Calculations on orthorhombic CsPbBr3 with MACE-MPA-0+D3(BJ) (machine-learned potential) yield a volume of 38 Å³/atom. In the lab, it shows a volume of 39.83 Å³/atom (diffraction).

Calculations on Cr3Si-type Nb3Pt (+2% uniaxial strain along [110]) with DFT (PBEsol) yield a volume of 17 Å³/atom. In the lab, unstrained Nb3Pt (Pm-3n) shows a volume of 17.13 Å³/atom (diffraction).

With rev-vdW-DF2, we obtain for trigonal Ge2SbGaTe5 (space group P3m1) (-1.6% biaxial strain in the (0001) plane) a volume of 28 Å³/atom.

Calculations on orthorhombic CsAlSeTe (space group Fmmm) (-1.5% uniaxial strain along [010]) with PET-MAD-S 1.6 (machine-learned potential) yield a volume of 34 Å³/atom.

Calculations on dhcp Al with DFT (PBEsol) yield a volume of 16 Å³/atom. As measured, Al (Fm-3m) has a volume of 16.41 Å³/atom (diffraction).

With PBE+D3(BJ), we obtain for monoclinic SnGeGaSb3Te8 (space group Pm) (+2.4% uniaxial strain along [010]) a volume of 29 Å³/atom.

With WC, we obtain for alpha-cristobalite SiO2 (space group P41212) a volume of 13 Å³/atom. In experiments on it, the volume is 14.35 Å³/atom (diffraction).

With DFT-LDA, we obtain for monoclinic Mg3GeO4 (space group Cm) a volume of 11 Å³/atom.

With PBE+D3(BJ), we obtain for rhombohedral Bi2Te3 (space group R-3m) a volume of 34 Å³/atom. In the lab, Bi2Te3 (R-3m) shows a volume of 33.95 Å³/atom (diffraction).

Calculations on tetragonal K4Na2Co2O5 (space group P42/mnm) with PBE+U yield a volume of 19 Å³/atom.

With DFT-LDA, we obtain for AlB5N6 (space group P-62m) (+1.5% uniaxial strain along [1-100]) a volume of 9 Å³/atom.

Calculations on trigonal ZrPtS2Se2 (space group P3m1) with PBE+D3(BJ) yield a volume of 22 Å³/atom.

Calculations on trigonal Pb3Ge5 (space group P3m1) with DFT (PBE) yield a volume of 30 Å³/atom.

Calculations on Cd2SeS (space group F-43m) with DFT (PBE) yield a volume of 28 Å³/atom.

Calculations on monoclinic ordered Ga0.5Al0.5P (space group Cm) (Cm order with 50% unlike pairs) with GFN1-xTB (tight binding) yield a volume of 22 Å³/atom.

With DFT (PBEsol), we obtain for double perovskite Ba2ScNbO6 (space group Fm-3m) (+0.8% biaxial strain in the (001) plane) a volume of 14 Å³/atom.